DFT results

In the lab, NbSn0.3333 (alloy, Pm-3n) shows a formation enthalpy of -21.59 kJ/mol (298 K, Knudsen effusion mass spectrometry at high temperature). According to PET-OMat-S (machine-learned potential), A15 niobium stannide (Pm-3n, #223) has a ΔHf of -0.18 eV/atom.
According to optB88-vdW, neutral v(W) (site 3 of 3) in W2S3Se (P-6m2, #187) (36-atom cell) (remark: doubtful: the moment doesn't fit the electron count, so bands are partly filled on this k-mesh) has a total spin moment per cell of 0.625 μB and a highest spin moment of any atom of 0.101 μB.
At the LDA level, Ga4Al2N5P (P3m1, #156) shows an electronic density of states near the Fermi level (within about 0.4 eV) of 0.052 states/eV per atom.
At the PBEsol level, Na2SrCdSb2 (Pmc21, #26) shows a volume of 28.7 Å^3/atom.
As measured, TaCo3 (Pm-3m) has a volume of 12.36 Å³/atom (diffraction). At the PET-OMat-S (machine-learned potential) level, L12 TaCo3 shows a volume of 12.0 Å^3/atom.
At the r2SCAN level, LaYO3 (lanthanum yttriate) (P-3m1, #164) shows a ΔHf of -3.72 eV/atom.
According to rev-vdW-DF2, the (11-20) surface of InAlBi2 (R-3m) (4.3 Å film) (remark: doubtful: the gap is so narrow that the bands may be crossed or inverted) has a calculated VBM–CBM gap of 0.12 eV.
According to PBEsol, neutral Ir(Al) in IrCoAl2 (P4/mmm, #123) (32-atom cell) has an electronic density of states near the Fermi level (within about 0.4 eV) of 0.465 states/eV per atom, a spin polarisation near the Fermi level of -1.04 %, a total spin moment per cell of 3.215 μB and a highest spin moment of any atom of 0.516 μB.
According to MACE-MPA-0 (machine-learned potential), Li2CaTa2O7 (I4/mmm, #139) has a volume of 12.2 Å^3/atom.
According to PBE, the (11-20) surface of Si3CGe2 (P3m1) (5.4 Å film) has a calculated VBM–CBM gap of 0.00 eV.
At the PBE level, In3P2As (Imm2, #44) shows a ΔHf of -0.25 eV/atom.
At the HSEsol level, LaIn2N3 (P-3m1, #164) shows a calculated max. energy gap near EF of 1.242 eV and a calculated E_gap (HOMO-LUMO) of 1.242 eV.
At the HSE06 level, the (001) surface plane of TiGe2O6 (C2, #5) (5.8 Å film) shows a calculated direct band gap of 4.200 eV.
According to PBE, the (11-20) surface plane of PbSnSe2 (R-3m, #166) (4.3 Å film) has a VBM depth below vacuum of 4.59 eV.
At the PBE level, the (110) surface plane of IrSbS (Pmn21, #31) (12.1 Å film) shows a VBM depth below vacuum of 4.87 eV.
According to PBE, the (100) surface of ZrTiO4 (Pmma) (3.9 Å film) has a conduction band minimum below the vacuum level of 4.34 eV.